[PET-OMat-S (machine-learned potential)] trigonal NbHf5CN5 (P3m1): lowest optical phonon at the zone centre (negative if imaginary) = 66.46 cm⁻¹
[PBEsol] orthorhombic NiPtCoFe (Pmmm): lattice constant a = 3.591 Å, lattice constant b = 3.615 Å, lattice constant c = 3.695 Å, density = 12.76 g/cm³, mean distance to the nearest neighbour = 2.548 Å, shortest distance from Fe to its first shell of neighbours = 2.548 Å
[PBEsol] CdHgTe2 (P4/mmm): lattice constant a = 4.248 Å, lattice constant c = 6.006 Å, density = 8.706 g/cm³, mean distance to the nearest neighbour = 3.003 Å
[PBE] trigonal SnZnCu2O4 (P-3m1), -0.8% biaxial strain in the (0001) plane (remark: doubtful: the smearing may have much effect on the result): density of states within about 0.2 eV of the Fermi level = 0.574 states/eV per atom, largest spin moment on one atom = 0.001 μB
[PET-OMat-S+D3(BJ) (machine-learned potential)] zinc-blende indium phosphide, -1% biaxial strain in the (001) plane: energy relative to the unstrained cell = 1.374 meV/atom, mean in-plane stress, positive in tension = -0.856 GPa
[PBEsol] monoclinic Bi4SrBaO12 (P2/m) (remark: doubtful): hole mass (harmonic mean over directions) = 4.737 m_e
[PET-OMat-S (machine-learned potential)] W5Te8 (P-3m1): elastic constant C44 = 54.04 GPa
[SevenNet-0+D3(BJ) (machine-learned potential)] WMo3S8 (Pmm2): volume = 17.1 Å³ per atom
[r2SCAN+SOC] cubic Ti2CaBaO6 (Fm-3m): volume = 12.1 Å³ per atom
[r2SCAN+D3(BJ)] Sb2SeTe2, nanosheet, -1.5% uniaxial strain along a shortest lattice vector (remark: doubtful): electron affinity = 4.11 eV
[r2SCAN] orthorhombic ZrO2 (zirconia) (Pca21): hole mass (harmonic mean over directions) = 1.931 m_e
[LDA] hexagonal MoSeS (molybdenum sulfide selenide) (P-6m2): hole mass (harmonic mean over directions) = 0.830 m_e
[PBE] tetragonal Mg4SeTe3 (P-4m2): lowest optical phonon at the zone centre (negative if imaginary) = 47.53 cm⁻¹
[LDA] LaScO3 (R-3c), at 4 GPa: hole mass (harmonic mean over directions) = 0.802 m_e
[r2SCAN] hcp silver (remark: without LO-TO splitting): top optical phonon = 167 cm⁻¹
[PET-OMat-S (machine-learned potential)] trigonal Al3Ga3N5Sb (P3m1): lowest optical phonon at the zone centre (negative if imaginary) = 17.49 cm⁻¹
[AM05] tetragonal CdCu6Li (P4/mmm) (remark: doubtful: it relaxed to a cell whose proportions differ from the given one's by over 8%): volume = 12.3 Å³ per atom
[WC] orthorhombic MoZr2TiB8 (Pmmm): calculated band gap = 0.00 eV
[HSE06@PBE] trigonal Al5GaP6 (P3m1): calculated smallest direct gap = 2.952 eV
[PBE] Mg10PdNi3 (P63/mmc): calculated gap between filled and empty bands at the mesh's k-points, which can be wider than the band gap (0 if under 0.1 eV) = 0.00 eV
[MACE-MPA-0 (machine-learned potential)] Au (Fm-3m): volume = 18.1 Å³ per atom [experiment: volume = 16.96 Å³/atom (diffraction)]
[PET-OMAD-S (machine-learned potential)] monoclinic Mg3Cd5Te8 (Cm): bulk modulus = 38 GPa
[PBEsol] D022 titanium trialuminide (I4/mmm): volume = 15.6 Å³ per atom
[PBEsol] orthorhombic SrCl2 (strontium chloride) (Pnnm): volume = 32.6 Å³ per atom [experiment: SrCl2 (Fm-3m): volume = 28.23 Å³/atom (diffraction)]